Calculated properties

sulvanite-type Cu3VTe4, temperature: 300, doping: 20 | a constant relaxation time in r²SCAN with spin-orbit coupling | S (n-type, 10²⁰ cm⁻³, 300 K, constant τ): -340 μV/K | p-type Seebeck coefficient S (CRTA, p = 10²⁰ cm⁻³, T = 300 K): 114 μV/K
zirconium nickel antimonide Zr3Ni3Sb4 (I-43d, #220) | r²SCAN | volume per atom: 18.8 Å^3/atom [experiment: volume = 18.60 Å³/atom (295 K, diffraction)]
lanthanum aluminum sulfide LaAlS3 (Pnma, #62) | r²SCAN+rVV10 | formation enthalpy: -1.91 eV atom⁻¹
barium copper telluride BaCu2Te2 (Pnma, #62) | r²SCAN | net magnetization: 0.00 μ_B/atom
Sc6FeAl2 (P-62m) | r²SCAN | formation enthalpy: -0.21 eV atom⁻¹
ilmenite-type MgGeO3 (R-3, #148), ion: Cu, by: interstitial, directions: 1 | a search for hops corrected in HSE06 (with a learned potential, which alone relaxed some or all structures) | HSE06 diffusion barrier for interstitial copper along the most favourable path: 0.92 eV
NaScGe2O6 (C2/c) | HSE | calculated VBM–CBM gap: 5.58 eV
scandium gallium oxide ScGaO3 (P6_3cm, #185) | HSE | calculated VBM–CBM gap: 4.99 eV
thallium mercury telluride Tl2Hg3Te4 (C2/c, #15) | r²SCAN+rVV10 | volumetric mass density: 8.72 g/cc | formation energy with respect to competing phases: -18 meV per atom | atomization energy per atom: 2.12 eV atom⁻¹
Ruddlesden–Popper Sr4Ti3O10, lithium in an interstitial position | r²SCAN (remark: may include the filling of a band) | single-atom lithium binding energy in the host: -0.63 eV | voltage for inserting one lithium atom: -0.63 V
MgCuAg2 intermetallic (I4/mmm, #139) | r²SCAN | net magnetization: 0.00 μ_B/atom
CaMo2O4 (I-4m2) | HSE | volume per atom: 12.0 Å^3/atom
barium cobalt oxide BaCoO2 (Cmcm, #63) | r²SCAN (remark: the magnetic order is undecided) | net magnetization: 0.00 μ_B/atom
rubidium indium antimonide RbInSb (C2/m, #12) | r²SCAN+rVV10 | net magnetization: 0.00 μ_B/atom
silver magnesium gallium selenide AgMg2GaSe4 (I-42m, #121), (110) slab | r²SCAN | surface energy per unit area: 0.46 J m⁻²
gallium aluminum nitride Ga3AlN4 (Pm, #6), (001) slab | HSE06, as a correction to r²SCAN+rVV10 | ionisation energy calculated with HSE06: 6.52 eV | hybrid-functional (HSE06) electron affinity at the most stable facet: 2.61 eV
molybdenum iridium platinum boride Mo2Ir2PtB5 (Amm2, #38) | r²SCAN | net magnetization: 0.00 μ_B/atom
Hf6ON2 (P-31m, #162) | r²SCAN | volume per atom: 15.3 Å^3/atom
Sr24SnNb15O64 (R3m) | r²SCAN (remark: the magnetic order is undecided) | largest site-resolved magnetic moment: 0.27 μ_B | magnetic polarization J: 0.01 T | spin polarization ratio at the Fermi energy (absolute value): 89 %
α-PbO2-type TiO2, substitutional lithium on the titanium site | the study of a defect in HSE06 (with r²SCAN's lattice and size correction) | donor ionisation energy EC − ED calculated with HSE06: 2.89 eV | HSE06 defect acceptor level above the VBM: 1.34 eV | distance of the deepest charge transition level from the closer band edge, calculated with HSE06: 1.34 eV
calcium platinum nitride Ca2PtN2 (I4/mmm, #139), neutral nitrogen vacancy, in the nitrogen-rich limit | r²SCAN | formation energy: 1.53 eV
lithium cadmium indium selenide LiCdInSe3 (P2_1, #4) | HSE | calculated direct gap Eg^dir: 2.28 eV
barium zinc vanadium fluoride BaZnVF7 (P2_1/c, #14), (10-2) slab | r²SCAN+rVV10 | IP: 5.13 eV
Ca2Pt2Ga intermetallic (C2/c, #15), neutral calcium vacancy | r²SCAN | change in total supercell magnetisation on introducing a vacancy: 0.00 μ_B
manganese aluminum germanide Mn6AlGe (C2/m, #12) | r²SCAN | net magnetization: 0.00 μ_B/atom
Al8C3N4 (R-3m, #166) | r²SCAN | net magnetization: 0.00 μ_B/atom
LaPdHg intermetallic (P-62m, #189) | r²SCAN | volumetric mass density: 10.38 g/cc | formation energy with respect to competing phases: -20 meV per atom | atomization energy per atom: 3.62 eV atom⁻¹ | electronic density of states at the Fermi level N(EF): 0.70 per eV per atom
Sr2SiS4 (P2_1/m, #11) | HSE | calculated VBM–CBM gap: 3.97 eV [experiment: optical gap = 4.35 eV (roughly, the onset of absorption, at an unstated temperature, by diffuse reflectance, on a powder)]
MoF3 (R-3c) | r²SCAN | calculated direct gap Eg^dir: 2.65 eV
Ni5GaAl2 intermetallic (Cmmm, #65) | r²SCAN | net magnetization: 0.00 μ_B/atom
Na5Gd4Si4O16F (I-4, #82) | r²SCAN (remark: the magnetic order is undecided) | largest site-resolved magnetic moment: 6.87 μ_B | magnetic polarization J: 0.00 T | magnetic energy difference ΔE = E_other − EFM (lowest-energy other order): -1 meV per magnetic atom
copper nitride Cu8N (Fm-3m, #225) | r²SCAN | net magnetization: 0.00 μ_B/atom